DFT results

Compound; Space group; System; Functional; Remark; Result; experiment
Zn2SSe; P-4m2, no. 115; -; GLLB-SC; -; "calculated maximum gap around the Fermi energy 2.815 eV; calculated energy separation between the highest filled and lowest empty states 2.815 eV"; -
Mg3Zn2O5; R-3m, no. 166; -; PBE; -; "calculated maximum gap around the Fermi energy 2.993 eV; calculated energy separation between the highest filled and lowest empty states 2.993 eV"; -
Ca3AsCl3; Pm-3m, no. 221; -; HSE06; -; "calculated maximum gap around the Fermi energy 2.785 eV; calculated energy separation between the highest filled and lowest empty states 2.785 eV"; -
Sc2O3; R-3c; -; r2SCANh; -; "calculated maximum gap around the Fermi energy 5.666 eV; calculated energy separation between the highest filled and lowest empty states 5.666 eV"; Sc2O3 (cubic, Ia-3): band gap = 6.0 eV
Hf2ZrS6; R-3, no. 148; neutral Zr antisite on the Hf site, supercell of 36 atoms; HSE06@PBE; -; "calculated maximum gap around the Fermi energy 1.705 eV; calculated energy separation between the highest filled and lowest empty states 1.705 eV"; -
Bi4Te3Se3; -; neutral vacant Te site (3-fold site) in a sheet, supercell of 20 atoms; HSE06; -; "calculated maximum gap around the Fermi energy 0.811 eV; calculated energy separation between the highest filled and lowest empty states 0.811 eV"; -
ferroelectric LN; -; -; TPSS; -; "calculated maximum gap around the Fermi energy 3.672 eV; calculated energy separation between the highest filled and lowest empty states 3.672 eV"; band gap = 4.0 eV (approximate value)
LiCaN; Pnma; neutral Ca-on-Li antisite, 24-atom cell; HSE03; doubtful: the moment doesn't fit the electron count, so bands are partly filled on this k-mesh; "calculated maximum gap around the Fermi energy 2.013 eV; calculated energy separation between the highest filled and lowest empty states 0.000 eV; total magnetization of the cell 0.750 μB; largest local spin magnetic moment μ_spin 0.043 μB"; -
WMoSe2Te2; P-6m2, no. 187; substitutional S on the Te site, on 1 of 8 sublattice sites; PBE0@PBE; -; "calculated maximum gap around the Fermi energy 1.928 eV; calculated energy separation between the highest filled and lowest empty states 1.928 eV"; -
silicon dioxide; P1, no. 1; neutral vacant O site (site 3 of 8), supercell of 24 atoms; PBEsol; -; "calculated maximum gap around the Fermi energy 5.053 eV; calculated energy separation between the highest filled and lowest empty states 5.053 eV"; undoped SiO2 (quartz, P3121): band gap = 9.0 eV (approximate)
ScBi2AlO6; R3; neutral O vacancy (next to 1 Al), 30-atom cell; PBE; -; "calculated maximum gap around the Fermi energy 1.106 eV; calculated energy separation between the highest filled and lowest empty states 1.105 eV"; -
ScNbN2Br2; -; substitutional C on the N site (site 2 of 2) in a sheet, 25% C-doped; HSEsol; doubtful; "calculated maximum gap around the Fermi energy 0.595 eV; total magnetization of the cell 0.333 μB; largest local spin magnetic moment μ_spin 0.128 μB"; -
BiSbS3; P-1, no. 2; -; r²SCAN; -; "calculated maximum gap around the Fermi energy 0.712 eV; calculated energy separation between the highest filled and lowest empty states 0.712 eV"; -
AlBN2; Cm, no. 8; substitutional O on the N site (4-fold site), on 1 of 16 sublattice sites; rev-vdW-DF2; -; "calculated maximum gap around the Fermi energy 2.542 eV; calculated energy separation between the highest filled and lowest empty states 0.000 eV"; -
cubic tin monotelluride; -; substitutional Pb on the Sn site, on 1 of 16 sublattice sites; HSE06; -; "calculated maximum gap around the Fermi energy 0.265 eV; calculated energy separation between the highest filled and lowest empty states 0.265 eV"; undoped SnTe (Fm-3m): band gap = 0.2 eV
Na2Sb4O11; R-3c, no. 167; -; r2SCAN0; -; "calculated maximum gap around the Fermi energy 3.915 eV; calculated energy separation between the highest filled and lowest empty states 3.915 eV"; -